Calculations on Ra2NdFeO5 (No. 14) with r2SCAN+U yield a density of 7.39 g/cm³ and an energy above competing phases of -10 meV/atom. With PBE, we obtain for calcium sulfate (No. 125) a theoretical band gap of 4.8 eV. Calculations on NaInSnSe4 (I-4) with r2SCAN+rVV10 yield a density of 4.43 g/cm³, an energy above competing phases of 51 meV/atom and a cohesive energy of 3.30 eV/atom. With PBE, we obtain for Mg2Ag5Ga3 (No. 166) a theoretical band gap of 0.0 eV. Calculations on KAs4O6F (No. 183) with HSE06 yield a theoretical band gap of 4.1 eV. Calculations on WReB (No. 46) with r2SCAN yield a net moment of 0.0 μB per atom. Calculations on tetragonal sodium thioantimonate with r2SCAN+rVV10 yield a net moment of 0.0 μB per atom. With PBE linear response, Monte Carlo, we obtain for Heusler Co2TiSi (transition: Curie) a Curie temperature by linear response of 498 K. Experimentally, Co2TiSi (Fm-3m) has a Curie temperature of 380 K (by SQUID magnetometry, on a polycrystal). Calculations on ScInSe3 (R3m) with r2SCAN+rVV10 yield an energy of formation of -1.3 eV per atom. Calculations on Cs4Mn3F13 (No. 123) with r2SCAN yield a net moment of 0.6 μB per atom. Calculations on defect chalcopyrite CdAl2Se4 (I-4) with DD-RSH-CAM with spin-orbit coupling yield a theoretical excess of the least direct gap over the band gap by DD-RSH-CAM of 0.00 eV. Calculations on beryllium aluminate (No. 186) with r2SCAN yield a volume of 8 Å³ per atom. In the lab, BeAl2O4 (Pnma) shows a volume of 8.14 Å³/atom (diffraction). With r2SCAN+rVV10 with independent particles and HSE06's gap, we obtain for β-zirconium nitride chloride (gap: HSE06, wavelength: 589, thickness: 500) a spread of the onset of absorption between polarisations of 0.25 eV, an absorption coefficient at 589 nm of 0.00 per μm, a limiting solar efficiency of a film 500 nm thick of 0.7 %, an electronic permittivity by independent particles of 5.33 and a Abbe number of 21.0. As measured, ZrNCl (R-3m) has an electronic permittivity of 5 (in the basal plane, optical reflectivity). Calculations on Ra4Ba4PbGe3 (Pm) with r2SCAN+rVV10 yield an energy of formation of -0.6 eV per atom. With r2SCAN, we obtain for MnCo4B2P (No. 140) a density of 7.50 g/cm³, an energy above competing phases of 102 meV/atom, a cohesive energy of 5.02 eV/atom and a states at Fermi level of 0.40 per eV per atom. Calculations on Hf3Nb2Ge3 (No. 193) with r2SCAN yield a density of 10.76 g/cm³, an energy above competing phases of -16 meV/atom, a cohesive energy of 6.18 eV/atom and a states at Fermi level of 0.54 per eV per atom.